Simulation summary

We ran HSE06 hybrid DFT on HfAuIn (P-62m) and found that its calculated band gap is 0.00 eV.
When Mg<sub>8</sub>Hg<sub>4</sub>Ti<sub>8</sub>O<sub>11</sub> (P-3m1) is calculated with r2SCAN meta-GGA (remark: the magnetic order is undecided), the magnetization M is 0.00 μ_B/atom.
We ran HSE06 hybrid DFT on Ac<sub>3</sub>GeTe<sub>2</sub>I (I4<sub>1</sub>22) and found that its calculated direct band gap is 0.81 eV.
We ran r2SCAN meta-GGA on ThV<sub>26</sub> (Im-3m) and found that its theoretical density is 6.82 g/cc, its cohesive energy E<sub>c</sub> is 4.69 eV per atom and its electronic DOS g(E<sub>F</sub>) is 1.07 per eV per atom.
When Sr2RuH6 (Fm-3m) is calculated with HSE06 hybrid DFT, the calculated direct band gap is 3.69 eV and the calculated band gap including spin-orbit coupling is 3.55 eV.
When the (110) surface plane of CuInTiS<sub>4</sub> (P4<sub>1</sub>22) is calculated with r2SCAN+rVV10, the valence band maximum below the vacuum level is 5.73 eV.
We ran r2SCAN meta-GGA on Li<sub>4</sub>CaMo<sub>3</sub>O<sub>12</sub> (I-42d) and found that its calculated band gap is 3.71 eV.
When MoGaAl (Amm2) is calculated with r2SCAN+rVV10, the formation energy is -0.27 eV per atom.
When ScTc (Pm-3m) is calculated with r2SCAN meta-GGA, the theoretical density is 7.02 g/cc, the cohesive energy E<sub>c</sub> is 5.17 eV per atom and the electronic DOS g(E<sub>F</sub>) is 1.325 per eV per atom.
When the (0001) surface plane of Sc<sub>3</sub>HfN (P6<sub>3</sub>/mmc) is calculated with r2SCAN meta-GGA, the specific surface energy is 1.24 J m-2.
When NaFeTiO4 (Pmc21) is calculated with r2SCAN+U, the magnetization M is 0.00 μ_B/atom.
When Hg3Zn7Si10As20 (C2) is calculated with r2SCAN meta-GGA, the bulk modulus K is 74 GPa.
We ran r2SCAN meta-GGA on Cr<sub>4</sub>O<sub>3</sub>(AsO<sub>4</sub>)<sub>2</sub> (P-1) and found that its largest local moment is 2.36 μB, its net magnetization is 0.00 T and its energy change from FM to the most stable non-FM ordering is -82 meV per magnetic atom.
We ran r2SCAN+rVV10 on CsKAgNbS<sub>4</sub> (I-4) and found that its electron effective mass is 0.79 mₑ.
When MoHg<sub>7</sub>As<sub>6</sub>P<sub>6</sub>O (P1) is calculated with r2SCAN+rVV10, the atomic volume is 23.5 Å3/atom.
When ScMoGa<sub>5</sub>Ge (Cmmm) is calculated with r2SCAN meta-GGA, the magnetization M is 0.00 μ_B/atom.
We ran the study of a defect (r2SCAN, along one configuration coordinate) on Cu-site Ni (NiCu) in kesterite Li<sub>2</sub>CuPS<sub>4</sub> and found that its acceptor emission bandwidth at RT is 0.32 eV and its Huang–Rhys parameter S of the defect center is 7.1.
We ran a hybrid's calculation of manganese's light (HSE06 ΔSCF on r2SCAN+U's structure, scaled to measurement) on SrZnO<sub>2</sub> (Pnma) (ion: Mn2+) and found that its luminescence energy of divalent manganese is 2.11 eV.
Measurements on Mn2O3 (ζ, perovskite, P-1) find a band gap of 0.45 eV (direct). When Mn<sub>2</sub>O<sub>3</sub> (C2/c) is calculated with HSE06 hybrid DFT, the calculated band gap is 2.68 eV.
When H in an interstitial position (H<sub>i</sub>) in Pd<sub>4</sub>In<sub>3</sub>GaSb<sub>4</sub> (P-43m) is calculated with r2SCAN meta-GGA, the binding energy (BE) of one additional H atom is -0.78 eV, the volume change on inserting one H atom is 6.6 Å3 and the net cell magnetic moment change ΔM for one added H atom is 0.00 μB.
When the (010) surface plane of monoclinic Cu<sub>2</sub>SiS<sub>3</sub> (Cc) is calculated with r2SCAN+rVV10, the specific surface energy is 0.66 J m-2.
We ran RPBE on the (0001) surface plane of Mo<sub>3</sub>N<sub>3</sub>H (P-3m1) and found that its adsorption energy of atomic hydrogen at the GGA-RPBE level is -1.07 eV, its energy of adsorption of OH (GGA-RPBE) is 1.09 eV and its RPBE adsorption energy of H relative to that of OH is -2.16 eV.
We ran r2SCAN+rVV10 on Ag2TeCl6 (R-3) and found that its elastic shear modulus is 8 GPa and its modulus of elasticity is 21 GPa.
When LiIrIn<sub>2</sub> (Fm-3m) is calculated with r2SCAN+rVV10, the magnetization M is 0.00 μ_B/atom.
We ran r2SCAN+rVV10 on Mg2Hg8SeS9 (P-4m2) and found that its calculated band gap is 0.07 eV.
When WMo<sub>2</sub>C<sub>3</sub> (P-6m2) is calculated with r2SCAN meta-GGA, the formation energy is -0.16 eV per atom.
When MgCdSiS<sub>4</sub> (I-4) is calculated with r2SCAN+rVV10, the calculated band gap is 2.98 eV.
We ran r2SCAN+rVV10 on AlB2-type CaB<sub>2</sub> and found that its magnetization M is 0.00 μ_B/atom.
When Ni<sub>13</sub>Fe<sub>2</sub>O<sub>16</sub> (C2/m) is calculated with HSE06 hybrid DFT, the calculated direct band gap is 2.93 eV, the theoretical density is 6.48 g/cc and the ΔE vs. competing phases is 38 meV atom⁻¹.
When Ni<sub>4</sub>Zn<sub>3</sub>Te (P4/nmm) is calculated with r2SCAN meta-GGA, the calculated band gap is 0.00 eV.
We ran r2SCAN meta-GGA on the (012) surface of LaY3Hf2Ta2N10 (P1) (remark: may be polar) and found that its specific surface energy is 1.78 J m-2.
We ran r2SCAN meta-GGA on NiRu<sub>3</sub>Os<sub>6</sub>Cu<sub>6</sub>Zn<sub>2</sub>H<sub>2</sub> (P3m1) and found that its atomic volume is 12.1 Å3/atom.